Simulation summary

formula  symmetry  theory  average volume per atom [A^3/atom]  experimental value
Ra2PdUO6  I4/m  r2SCAN+rVV10  16.2  -
tetragonal BaRh₂SnAs  I4mm, No. 107  DFT-r2SCAN  23.4  -
trigonal Co₆Ga₂Se₇S₂  P31m, No. 157  DFT-r2SCAN  21.4  -
triclinic K₂Au₂SnS₄  P1̄, No. 2  r2SCAN+rVV10  26.4  volume 26.85 Å³/atom (diffraction)